crystal & space group & case & method & remark & result & experimental value \\
\hline
Ni5RuPt4 & Cmmm & - & r2SCAN meta-GGA & - & total magnetic moment per atom 0.8 μB/atom & - \\
Al$_{4}$Ni$_{5}$Se$_{12}$ & P2/m & - & r2SCAN+rVV10 & the magnetic order is undecided & total magnetic moment per atom 0.2 μB/atom & - \\
ordered Sn$_{0.75}$Ge$_{0.25}$S$_{2}$(110) surface & P$\bar{4}$ & - & r2SCAN+rVV10 & from the mean of two faces 0.5 eV apart & semi-local DFT electron affinity (EA) 4.54 eV; semilocal ionization energy 6.85 eV & - \\
CsKAgNbS4 & C2/c & - & r2SCAN meta-GGA & - & lightest principal electron mass 2.21 mₑ; largest principal value of the conduction-band effective mass tensor 21 mₑ; splitting between the lowest and next conduction bands at the conduction band minimum 0.11 eV; closest approach in energy of the next band to the lowest conduction band in the vicinity of the CBM 0.02 eV; abs(E$_{c}$↑ − E$_{c}$↓) 0.00 eV; minimum eigenvalue of the hole effective-mass tensor 0.91 mₑ & - \\
V7S13 & P1 & - & r2SCAN meta-GGA & - & formation energy -1.1 eV/atom & - \\
trigonal calcium silicofluoride & P-31c, No. 163 & - & r2SCAN meta-GGA & - & V/N 13 A^3/atom & - \\
ordered Sn$_{0.125}$Ge$_{0.875}$ & P$\bar{4}$3m & - & HSE06 hybrid DFT & - & theoretical bandgap 0.1 eV & Sn0.125Ge0.875 (alloy, Fd-3m): band gap 0.49 eV (film, 4 K, photoluminescence peak) \\
Hf2ZrO6 & Pca21 & (100) surface, against: InP & r2SCAN meta-GGA & - & semilocal ionization energy 7.96 eV; semi-local DFT electron affinity (EA) 3.32 eV & - \\
RuTiO$_{4}$(010) surface & Cmmm & - & r2SCAN meta-GGA & - & work function φ 5.7 eV & - \\
VAl$_{3}$O$_{6}$ & C2 & - & r2SCAN+U & - & formation energy -3.2 eV/atom & - \\
Fe$_{2}$Tm$_{2}$Br & P6$_{3}$/mmc & - & r2SCAN meta-GGA & 4f moments left out; the magnetic order is undecided & maximum local moment m$_{max}$ 1.45 μ_B; magnetization 0.00 T; magnitude of the spin polarisation P at the Fermi energy 0.00 %; ferromagnetic stabilization energy relative to the lowest competing magnetic order 0.0 meV per magnetic atom & - \\
NbKTe$_{2}$ & P6$_{3}$/mmc & - & r2SCANh & - & theoretical E$_{g}$ (direct) 1.16 eV; theoretical band-gap energy (incl. SOC) 1.03 eV; volumetric mass density 5.72 g/cm^3; signed distance to the hull of all other phases (positive above) 50 meV/atom & - \\
BaO & P-6m2 & - & r2SCAN+rVV10 & - & V/N 20 A^3/atom & - \\
Bi$_{2}$PdRh & P$\bar{3}$m1 & - & r2SCAN+rVV10 & - & volumetric mass density 12.10 g/cm^3; signed distance to the hull of all other phases (positive above) 13 meV/atom; cohesive energy 4.08 eV/atom; Fermi-level density of states 0.56 per eV per atom & - \\
SnAc$_{2}$O & Cmcm & - & r2SCAN meta-GGA & - & formation energy -2.0 eV/atom & - \\
CaHgSn2P2 & P-3m1 & - & r2SCAN+rVV10 & - & theoretical bandgap 0.0 eV & - \\
Cs$_{4}$Rb$_{8}$Cu$_{12}$SbO$_{32}$As$_{7}$ & R3m & - & HSE06 hybrid DFT & - & theoretical band-gap energy (incl. SOC) 3.22 eV & - \\
Nb$_{14}$LiO$_{15}$ & Pmmm & - & r2SCAN meta-GGA & - & V/N 12 A^3/atom & - \\
HgCs$_{2}$O$_{2}$ & I4/mmm & - & r2SCAN+rVV10 & - & V/N 27 A^3/atom & volume 27.46 Å³/atom (diffraction) \\
Fe$_{5}$SiB$_{2}$(114) surface & I4/mcm & - & r2SCAN meta-GGA & - & surface energy 2.5 J/m2 & - \\
AlCo$_{4}$N$_{5}$ & I$\bar{4}$ & neutral nitrogen monovacancy (V$_\text{N}$) & r2SCAN meta-GGA & - & change in net magnetic moment per vacancy 0.00 μ_B & - \\
SnIn$_{10}$MgTe$_{12}$Se$_{6}$ & P1 & - & r2SCAN+rVV10 & - & theoretical bandgap 0.9 eV & - \\
Co$_{2}$MnNb & Imm2 & - & r2SCAN meta-GGA & - & volumetric mass density 8.31 g/cm^3; signed distance to the hull of all other phases (positive above) 160 meV/atom; cohesive energy 4.83 eV/atom; Fermi-level density of states 0.61 per eV per atom & - \\
Pt$_{3}$Ta$_{4}$Te$_{6}$S$_{8}$ & P$\bar{3}$ & - & r2SCAN meta-GGA & the magnetic order is undecided & total magnetic moment per atom 0.0 μB/atom & - \\